With r2SCAN+rVV10, we obtain for Ta2RhAl3 (space group P63/mmc) a volume of 15.1 Å^3/atom.
Calculations on Ag3In2GaO6 (space group C2/m) with r2SCAN+D4 yield a volume of 13.6 Å^3/atom.
In the lab, unstrained InP (F-43m) shows a volume of 25.03 Å³/atom (diffraction). With Vashishta (force field), we obtain for WZ InP (-3% (10-10) biaxial strain) a volume of 25.0 Å^3/atom.
Calculations on TaCdI4 (space group C2/m) with r2SCAN+D3(BJ) (remark: doubtful: two programs disagree under rVV10) yield a volume of 33.9 Å^3/atom.
Calculations on SrCa4CdSe6 (space group C2/m) (-2.4% biaxial strain in the (010) plane) with PET-OMat-S (machine-learned potential) yield a volume of 26.1 Å^3/atom.
Calculations on AcSeCl (space group F-43m) with SevenNet-l3i5 (machine-learned potential) yield a volume of 32.3 Å^3/atom.
Calculations on Zr6RhSn (space group Pm-3) with LDA yield a volume of 19.8 Å^3/atom.
Calculations on ZrGe (space group F-43m) with GGA-PBEsol yield a volume of 27.8 Å^3/atom.
With r²SCAN, we obtain for FeRh2In (space group R-3m) (remark: not the ground state) a volume of 14.9 Å^3/atom.
With LDA, we obtain for Y6InBiO2 (space group Fm-3m) a volume of 20.5 Å^3/atom.
In the lab, WSe2 (P63/mmc) shows a volume of 20.26 Å³/atom (diffraction). Calculations on 2H-WSe2 with r2SCAN+D3(BJ) yield a volume of 20.5 Å^3/atom.
Calculations on CrPdFeNi3 (space group R3m) with GGA-PBEsol (remark: not the ground state) yield a volume of 11.9 Å^3/atom.